Computed values

Crystal  Space group  System  Functional  Remark  Result  lab value
CoSiN2  P63/mmc  on the lattice of CoCN2  HSE06  -  density of states within about 0.2 eV of the Fermi level 0.413 states/eV per atom  -
BrHSeTl2  #11  +1.2% equibiaxial strain in (001)  r2SCAN  -  volume 28.7 Å³ per atom  -
YAl2  P6/mmm  -1% biaxial strain in the (0001) plane  r2SCAN  -  volume 20.9 Å³ per atom  -
As3B4In2Sb3  #156  -  LDA  -  formation energy 0.30 eV per atom  -
Ge2SbScSe5  #160  -  optB86b-vdW  doubtful: it includes the strain energy of another functional's geometry  formation energy -0.63 eV per atom  -
Pb2CdSnTe4  P2/m  -  PBEsol  -  bulk modulus 48 GPa  -
BiNbO4  P-1  -  PBEsol  -  mean electronic relative permittivity 6.594; long-wavelength refractive index (mean over directions) 2.568  -
L12 Al3Ti  -  -  PBEsol  -  Poisson's ratio (Hill average) 0.230; longitudinal speed of sound in a polycrystal 7.783 km/s; transverse speed of sound in a polycrystal 4.612 km/s; elastic Debye temperature 611.3 K  Al3Ti (I4/mmm): Poisson's ratio = 0.18; Al3Ti (I4/mmm): Debye temperature = 681 K (single crystal, 295 K, from elastic constants, ultrasonic velocities)
CaCu5  F-43m  -  PET-OMat-S (machine-learned potential)  -  volume 14.6 Å³ per atom  -
hexagonal Sb2Te  -  +2% equibiaxial strain in (0001)  r2SCAN+D3(BJ)  -  lowest optical phonon at the zone centre (negative if imaginary) 24.66 cm⁻¹  -
AlNiTa  #187  -  r2SCAN+rVV10  doubtful: it includes the strain energy of another functional's geometry  formation energy -0.31 eV per atom  -
NiAs2  C2/c  -  LAK  -  formation energy -0.14 eV per atom  -